Calculated properties

GGA-PBEsol gives orthorhombic NiPtSi₂ (Pmn2₁, #31) (+1% uniaxial strain along [010]) a volume per atom of 13.5 Å3/atom.

GGA-PBEsol gives Fe6CoNi (Amm2) (+0.5% biaxial strain in the (001) plane) a volume per atom of 11.1 Å3/atom.

GGA-PBEsol gives monoclinic Co₃Fe₅ (C2/m, #12) (-2.4% biaxial strain in the (001) plane) a volume per atom of 10.6 Å3/atom.

PET-MAD-S 1.6 (machine-learned potential) predicts that K4InTaCl12 (R-3m) has a volume per atom of 28.8 Å3/atom.

PET-OMat-S (machine-learned potential) gives orthorhombic TiZr₂Hf₂N₅ (Immm, #71) (-3% biaxial strain in the (010) plane) a volume per atom of 11.0 Å3/atom.

Experiment gives CrSb2 (Pnnm) a volume of 22.59 Å³/atom (diffraction). GGA-PBE gives CuAl2-type CrSb₂ (spins alternating (110) planes) a volume per atom of 20.7 Å3/atom.

PET-OMAD-S (machine-learned potential) gives trigonal InGa₂P₃ (P3m1, #156) (-1.5% biaxial strain in the (0001) plane) a volume per atom of 21.4 Å3/atom.

PET-OMAD-S (machine-learned potential) predicts that rhombohedral AlGaAsSb (R3m, #160) has a volume per atom of 25.9 Å3/atom.

In experiments on P2Pb2O7 (P-1), the volume is 13.86 Å³/atom (diffraction). r²SCAN predicts that P2Pb2O7 (Fd-3m) has a volume per atom of 11.2 Å3/atom.

AM05 gives MgZr2As3Cl (P4/mmm) a volume per atom of 21.7 Å3/atom.

GFN1-xTB (tight binding) gives monoclinic NiCo₂RuSi₈ (C2/m, #12) a volume per atom of 14.6 Å3/atom.

LAK predicts that tetragonal ordered Hf₀.₅Zr₀.₅O₂ (P4̄m2, #115) (+3% biaxial strain in the (100) plane) has a volume per atom of 11.9 Å3/atom.

SevenNet-l3i5 (machine-learned potential) predicts that tetragonal VHfCu₂O₄ (P4/mmm, #123) has a volume per atom of 10.6 Å3/atom.

As measured, ScS (Fm-3m) has a volume of 17.23 Å³/atom (diffraction). GGA-PBE predicts that rock salt ScS (Fm3̄m, #225) has a volume per atom of 17.8 Å3/atom.

r²SCAN predicts that orthorhombic Zn₆SeSTe₄ (C222, #21) has a volume per atom of 25.9 Å3/atom.

PBE+D3 gives hexagonal Ba₃N (P6₃/mcm, #193) (+1% uniaxial strain along [0001]) a volume per atom of 45.1 Å3/atom.